First-principles data

- LiZnSb [F-43m]: DFT (r2SCAN) V/N 20 Å^3/atom
- KSc2F7 [Cmmm, No. 65]: DFT (r2SCAN) V/N 14 Å^3/atom
- NaSbSe2 [C2/c]: r²SCAN+rVV10 V/N 26 Å^3/atom
- Cs3GaF6 [Fm-3m, No. 225]: DFT (r2SCAN) V/N 21 Å^3/atom [observed: volume 21.08 Å³/atom (diffraction)]